Computed values

Sr2CuO2Br [R-3m, rhombohedral] by r2SCAN+rVV10 => incompressibility 56 GPa
L12 Pt3Pb [Pm-3m, cubic] by r2SCAN with the RPA's correction => average E_f of a set of vacancies after RPA correction 0.74 eV
Ag2GaAlSe4 [I-4, tetragonal], neutral point defect V_Al, Al-rich conditions by r2SCAN meta-GGA => ΔE_f 4.74 eV
NbIrGe [Pnma, orthorhombic] by r2SCAN meta-GGA => formation energy -0.59 eV atom⁻¹
(331) W7Mo24Ge surface [Fm-3m, cubic] by r2SCAN meta-GGA => specific surface energy 3.24 J/m²
ZrMn2 [P63/mmc, hexagonal] by r2SCAN meta-GGA => highest magnetic moment on any atom 3.42 μ_B, μ_0M_s 0.00 T, magnitude of the spin polarisation P at the Fermi energy 0.00 %, energy of the lowest non-ferromagnetic order relative to the ferromagnetic state -149 meV per magnetic atom
MgGa2SiN4 [Pmn21, orthorhombic] by a hybrid's calculation of manganese's light (HSE06 ΔSCF on r2SCAN+U's structure, scaled to measurement) => E_em(Mn²⁺) 2.103 eV
Ag4SbSe5 [I4/m, tetragonal] by r2SCAN meta-GGA => atomic volume 21.7 Å³ per atom
La4Sb3 [I-43d] by HSE06 hybrid DFT => computed E_gap 0.00 eV; vs expt.: band gap 0 eV (anti-Th3P4 type, a metal, no gap)
TiPt2Cu [I4/mmm, tetragonal] by r2SCAN meta-GGA => total magnetic moment per atom 0.00 μB per atom
Al2Si2O5(OH)4 [Cc, monoclinic] by r2SCAN+D4 => formation energy -2.46 eV atom⁻¹; vs expt.: formation enthalpy -984.1 kcal/mol (dickite)
rock-salt BaS [Fm-3m, cubic] by HSE06 hybrid DFT => HSE06 hole complexity factor 2.6, HSE06 hole effective mass along the lightest direction 0.95 m_e, largest principal hole effective mass (HSE06) 0.95 m_e, minimum same-k energy spacing between the topmost valence band and the next near the valence band maximum in HSE06 0.00 eV, assured N_v*K* for holes (HSE06) 2.5, assured DOS mass m_d* for holes from HSE06 1.73 m_e
CuInSiS4 [I-4] by HSE06 hybrid DFT => computed minimum direct band gap 2.80 eV, computed E_gap with SO coupling 2.72 eV
Sc5Hf5Si6 [Amm2, orthorhombic] by r2SCAN meta-GGA => elastic shear modulus 77 GPa, Young's modulus 187 GPa
(112) Sm2Ir2Cd surface [Immm, orthorhombic] by RPA, on RPBE's structures => adsorption energy of CO in the random phase approximation -1.43 eV
tetragonal HgO by r2SCAN meta-GGA => crystal density 12.54 g/cm^3, energy above the convex hull of competing phases 163 meV/atom, energy of cohesion 1.89 eV atom⁻¹, total density of states (TDOS) at E_F 0.22 per eV per atom; vs expt.: HgO (Pnma): density 11.14 g/cm³ (293 K, red form), cohesive energy 400 kJ/mol (heats of formation)